First-principles data

Within PBE, Ti2PtNiSn2 [R3m] (remark: doubtful: it includes the strain energy of another functional's geometry) is found to have an enthalpy of formation of -0.59 eV atom⁻¹.
Within rev-vdW-DF2, ReW2NbS8 [Pmm2] (-2.4% (010) biaxial strain, out-of-plane dimension fixed) is found to have a DOS near EF (about ±0.4 eV) of 0.389 states/eV per atom and a direction-averaged in-plane stress σip (positive for tension) of -5.495 GPa.
Within vdW-DF-C09, NiCo2Fe [P4/mmm] is found to have a magnetic moment of 1.62 Bohr magnetons per atom.
ordered Na0.5Li0.5S [P63/mmc] was studied in PBEsol+D3(BJ), where its electron band mass equals 0.85 m₀.
HfSiC2 [P3m1] ((11-20) biaxial strain, ε = -0.5%) was studied in optB88-vdW (remark: doubtful), where its electron band mass equals 0.58 m₀.
Within TPSS, MoH [P42/mmc] is found to have a DOS near EF (about ±0.2 eV) of 0.555 states/eV per atom and an avg. Fermi velocity vF of 4.890 10⁵ m/s.
ordered Ge0.75Si0.25 [C2/m] ((001) biaxial strain, ε = -2%) was studied in PET-MAD-S 1.6 (machine-learned potential), where its lowest zone-center optical phonon frequency (negative if imaginary) equals 67.07 cm⁻¹.
Within LDA, Ni3Cu3Al2 [R-3m] (on the lattice of Ni3Cu3Sn2) is found to have a DOS near EF (about ±0.2 eV) of 0.567 states/eV per atom.
Within PET-MAD-S 1.6 (machine-learned potential), ordered W0.75Mo0.25O3 [P4/mmm] (remark: without LO-TO splitting) is found to have a highest phonon wavenumber at q = 0 (without LO–TO splitting) of 964 cm⁻¹.
Within PBE, Cu2InAlO4 [R-3m] (remark: doubtful: it includes the strain energy of another functional's geometry) is found to have an enthalpy of formation of -1.49 eV atom⁻¹.
NbGaO4 [Cmmm] (+1.5% (001) biaxial strain, out-of-plane dimension fixed) was studied in HSE06@PBE, where its computed bandgap energy equals 3.44 eV.
WMoS2Se2 [P3m1] was studied in PBE+D3(BJ), where its computed bandgap energy equals 0.63 eV. As measured, WMoS2Se2 (alloy, P63/mmc) has an optical gap of 1.74 eV (nanostructure, UV-Vis absorbance).
Within PBE, InBSbAs [Pmm2] is found to have a density of states at the Fermi level of 0.519 states/eV per atom and an avg. Fermi velocity vF of 5.960 10⁵ m/s.
SnAl2O5 [Cmcm] was studied in HSE06@PBE, where its computed minimum direct band gap equals 5.104 eV.
Within LDA, ScNi [Pm-3m] ((001) biaxial strain, ε = -1.5%) (remark: doubtful: the k-mesh, or the interpolation on it, may be too coarse) is found to have a DOS near EF (about ±0.2 eV) of 0.618 states/eV per atom.
CuAu-ordered GaP0.5As0.5 was studied in GFN1-xTB (tight binding), where its average volume per atom equals 23.2 Å³ per atom.